Calculated properties

Fe2Co3Pt7Mn2 (P4mm) was studied in SevenNet-0 (machine-learned potential), where its volume equals 13.8 Å³/atom.
B4SbAs3 (P-43m) was studied in PET-MAD-S 1.6 (machine-learned potential), where its Vickers hardness (empirical estimate) equals 16.35 GPa, its longitudinal speed of sound in a polycrystal equals 6.995 km/s, its transverse speed of sound in a polycrystal equals 4.448 km/s and its elastic Debye temperature equals 593.3 K.
Within DFT-PBEsol, HfTi3C3N (R3m) is found to have a volume of 10.3 Å³/atom.
Within DFT-r2SCAN, Heusler MnRu2Si (-1.5% biaxial strain in the (001) plane) is found to have a magnetic moment of 0.77 μB/atom.
Within MACE-MPA-0+D3(BJ) (machine-learned potential), In4P2AsSb (P-42m) is found to have a lowest optical phonon at the zone centre (negative if imaginary) of 49.19 cm⁻¹.
Sn2Si3CGe4 (R3m) was studied in vdW-DF, where its density of states within about 0.2 eV of the Fermi level equals 0.111 states/eV per atom.
Within DFT-PBEsol, cubic titanium(IV) oxide (Fm-3m) is found to have a hole mass (harmonic mean over directions) of 0.578 m_e. Experimentally, TiO2 (anatase, I41/amd) has a hole mass of 0.8 m_e (298 K).
Within PBEsol0, hafnium(IV) silicate (C2) is found to have a theoretical band gap of 7.11 eV. In the lab, HfSiO4 (amorphous) shows a band gap of 6.0 eV.
Within DFT-PBE, lanthanum yttriate (P3m1) (-3.6% biaxial strain in the (11-20) plane, other dimensions held) (remark: without LO-TO splitting) is found to have a highest zone-center phonon of 509 cm-1.
Within DFT-r2SCAN, MgY2O4 (I4/mmm) (at 8 GPa) is found to have a lattice constant a of 3.700 Å, a lattice constant c of 11.64 Å, a density of 5.544 g/cm³, a mean distance to the nearest neighbour of 2.004 Å, a shortest distance from O to its first shell of neighbours of 1.850 Å and a longest distance from O to its first shell of neighbours of 2.142 Å.
Al4P2AsSb (Pmm2) (-3% biaxial strain in the (010) plane) was studied in DFT-PBEsol, where its lowest optical phonon at the zone centre (negative if imaginary) equals 64.41 cm⁻¹.
ScGa2AlN4 (P-42m) (at 12 GPa) was studied in GW (G0W0@PBE), where its theoretical smallest direct gap equals 4.491 eV.
Within DFT-PBE, a sheet of Sn4S2SeTe (on the lattice of Ge4S2SeTe) (remark: doubtful) is found to have an ionization potential of 3.68 eV.
SiGe (P3m1) (at 2 GPa) was studied in Tersoff (force field) (remark: without LO-TO splitting), where its highest zone-center phonon equals 530 cm-1. Experimentally, Si0.5Ge0.5 (diamond-type random alloy, Fd-3m) has a highest zone-centre phonon of 490 cm⁻¹ (film, 300 K, Raman scattering).
Within r²SCAN+D3(BJ), ordered InSe0.25S0.75 (P1) (+1.5% biaxial strain in the (001) plane) is found to have a theoretical smallest direct gap of 1.856 eV.
Within PW91, indium trifluoride (Pm-3m) (-3% biaxial strain in the (110) plane) is found to have an electron effective mass of 0.41 m_e.
Rb2CaHfSe4 (C2/m) (+2.4% uniaxial strain along [100]) was studied in HSE06@PBE, where its theoretical band gap equals 1.88 eV.
2H-SiC (P63mc) (-0.75% biaxial strain in the (0001) plane) was studied in rSCAN, where its volume equals 10.2 Å³/atom. As measured, unstrained SiC (P63mc) has a volume of 10.34 Å³/atom (diffraction).
Within HSE06@PBE, ordered In0.5Ga1.5O3 (Cm) is found to have a theoretical smallest direct gap of 3.301 eV. As measured, In0.5Ga1.5O3 (alloy, monoclinic beta-Ga2O3 type (dominant), C2/m) has a band gap of 4.55 eV (film).
CoAg (P-6m2) (-1.2% uniaxial strain along [1-100]) was studied in DFT-PBEsol, where its density of states within about 0.2 eV of the Fermi level equals 1.179 states/eV per atom, its mean Fermi velocity equals 2.983 10⁵ m/s, its spin polarisation near the Fermi level equals -74.65 %, its largest spin moment on one atom equals 1.802 μB, its energy relative to the unstrained cell equals 1.101 meV/atom and its uniaxial stress, positive in tension equals -1.944 GPa.
Within PET-MAD-S 1.6 (machine-learned potential), Cs2AuPCl6 (P4/mmm) is found to have a shear modulus (Hill average) of 14.88 GPa, a Young's modulus (Hill average) of 37.94 GPa, an elastic constant C11 of 68.49 GPa, an elastic constant C12 of 27.59 GPa, an elastic constant C13 of 13.35 GPa and an elastic constant C33 of 31.72 GPa.
Within DFT-r2SCAN, HgZnCrO4 (P4322) is found to have a magnetic moment of 0.29 μB/atom.
PbZnNCl (P3m1) (-1.5% biaxial strain in the (0001) plane) was studied in rev-vdW-DF2, where its theoretical smallest direct gap equals 1.720 eV.
Within DFT (LDA), an ultrathin sheet of BiSbIBr5 (+2.25% biaxial strain in its plane) (remark: doubtful) is found to have an electron affinity of 4.79 eV.